| Crystal | Space group | System | Functional | Remark | Result | experimental value |
|---|---|---|---|---|---|---|
| O1 Ti3 | P3̄1c, trigonal | - | r2SCAN | - | V/N 13.5 Å³/atom | volume 13.72 Å³/atom (diffraction) |
| As1 Ni3 Sb1 | Pnma, orthorhombic | - | r2SCAN | - | theoretical density 8.74 g cm⁻³; energy relative to competing phases 69 meV per atom; cohesive energy (E_coh) 4.06 eV per atom; DOS at EF 0.52 per eV per atom | - |
| Cd1 H2 O4 Pt1 | C2/c, monoclinic | - | r²SCAN+rVV10 | - | B0 100 GPa | - |
| C12A7 | I4̄, tetragonal | (100)-oriented surface | r2SCAN | perhaps lowered by a distortion | surface energy per unit area 1.76 J/m^2 | - |
| As3 In4 Rb1 S2 | P4̄m2, tetragonal | - | r²SCAN+rVV10 | - | V/N 28.1 Å³/atom | - |
| Ca5La2O8 | Immm | - | r2SCAN | - | magnetic moment 0.00 μB per atom | - |
| yttrium manganite | P6₃cm, hexagonal | - | r²SCAN+U | - | V/N 12.4 Å³/atom | volume 12.52 Å³/atom (200 K, diffraction) |
| rock-salt GaN | Fm-3m | - | LDA | - | theoretical density 7.61 g cm⁻³; energy relative to competing phases 441 meV per atom | GaN (wurtzite, P63mc): density 6.095 g/cm³ (300 K) |
| As1 O8 Sr3 V1 | R3, rhombohedral | (101̄1)-oriented surface | band alignment (HSE06, as a correction to r²SCAN) | a learned potential puts a cut that couldn't be used 0.07 J/m² lower | HSE06 conduction band offset relative to GaN 2.77 eV; hole barrier height Φh from GaN (HSE06) -0.36 eV; minimum carrier injection barrier from GaN at the lowest-energy surface in HSE06 -0.36 eV | - |
| NdOsGeSi2 | I4mm | (001) surface | r2SCAN | - | surface energy per unit area 1.30 J/m^2 | - |
| willemite-type zinc germanate | - | H in an interstitial position (Hᵢ) | derived from HSE06, and from a hydrogen-like model (on r²SCAN's band mass), and from the study of a defect (r²SCAN, against HSE06's band edges) | - | energy of formation of singly positively charged hydrogen with the Fermi energy at the hydrogen donor level 1.77 eV | - |
| Y4SiTe4 | I4/m | - | r2SCAN | the magnetic order is undecided | magnetic moment 0.04 μB per atom | - |
| Ag8 Ba1 S5 | P2₁/m, monoclinic | - | HSE06 | - | calculated direct gap Eg^dir 1.76 eV | - |
| Ir3 Si2 | P3̄m1, trigonal | (011̄2)-oriented surface | r2SCAN | - | surface energy per unit area 2.28 J/m^2 | - |
| As2 Lu1 Sc1 | P6₃mc, hexagonal | (112̄8)-oriented surface | r2SCAN | - | surface energy per unit area 1.19 J/m^2 | - |
| C1 N4 Ta5 | R3̄m, rhombohedral | (101̄1)-oriented surface | r2SCAN | - | surface energy per unit area 2.92 J/m^2 | - |